First-principles data

Within PBE+D3(BJ), Sn4S5Se3 (Cm, No. 8) (remark: doubtful) is found to have a mean electron effective mass of 0.33 m_e.
Within PBE, MgHfO3 (R-3) (remark: doubtful) is found to have a mean electron effective mass of 1.91 m_e.
PdNi3 (C2/m, No. 12) (uniaxially strained by +0.8% along [001]) was studied in PBE, where its net magnetic moment equals 0.6 μB/atom. In experiments on unstrained Ni0.75Pd0.25 (alloy, Fm-3m), the saturation moment per atom is 0.59 μB.
Within CHGNet 0.3.0 (machine-learned potential), strontium (Sr) (P63/mmc, No. 194) is found to have a lowest optical phonon at the zone centre (negative if imaginary) of 30.79 cm⁻¹.
InAlPSb (R3m, No. 160) ((0001) in-plane biaxial strain of +2%) was studied in SevenNet-l3i5 (machine-learned potential) (remark: without LO-TO splitting), where its highest zone-center phonon frequency equals 410 cm-1.
IrPtCu2Al8 (C222, No. 21) was studied in PBE, where its formation energy equals -0.4 eV/atom.
CoAg (P-6m2) (-1% uniaxial strain along [11-20]) was studied in WC, where its net magnetic moment equals 0.9 μB/atom.
Within PET-MAD-S 1.6 (machine-learned potential), vacancy-ordered double perovskite cesium chlorostannate (Fm-3m, No. 225) ((001) in-plane biaxial strain of +0.75%) is found to have an energy relative to the unstrained cell of 0.133 meV/atom and a mean in-plane stress, positive in tension of 0.107 GPa.